DFT results

Compound; Space group; System; Functional; Computed VBM–CBM gap [eV]; experiment
MgBi₄O₈; P-1, No. 2; biaxially strained by +2% in the (001) plane, cell otherwise fixed; evGW0@r²SCAN; 2.24; -
4H-stannic sulfide; -; under biaxial strain of +4.5% in the (0001) plane; mTASK; 1.80; unstrained SnS2 (4-layer polytype, P63mc): band gap = 2.22 eV (optical absorption)
Ti₂AuH₂; I4/mmm, No. 139; -; DFT (PBEsol); 0.00; -
calcium metastannate (CaSnO₃); Cmcm, No. 63; -; DD-RSH-CAM; 5.53; CaSnO3 (orthorhombic perovskite): band gap = 4.4 eV
Ba₄BiTe₂Br; I4/mmm, No. 139; at the lattice parameters of Sr₄BiTe₂Br; GAM; 0.25; -
MgSc₂O₄; Fd-3m, No. 227; -; revM06; 7.84; -
SnMoS₂Se₂; P-6m2, No. 187; -; hybrid DFT (HSE06); 0.47; -
Mg₃BeS₂Se₂; R3m, No. 160; -; HSEsol; 3.46; -
hcp indium metal; -; -; BLYP; 0.00; In (phase not stated): band gap = 0 eV (a metal, no gap)
AgBC₄P₂N₂; Cmm2, No. 35; -; MS0; 3.65; -
Ti₃ReAu₂; P4/mmm, No. 123; -; HISS; 0.00; -
CaMg₂Cu₃; P4/mmm, No. 123; -; DFT (PBEsol); 0.00; -
ZrRh₂Li; P4/mmm, No. 123; applied [110]–[001] shear of +1.2%; DFT (LDA); 0.00; -
lanthanum orthoantimonate (LaSbO₄); I4₁/a, No. 88; -; DFT (PBEsol); 2.68; -
In8SnPb; C2/m; -2.4% biaxial strain in the (010) plane; MGGAC; 0.00; -
Sc₃C₂; R-3m, No. 166; -; SCAN; 0.00; -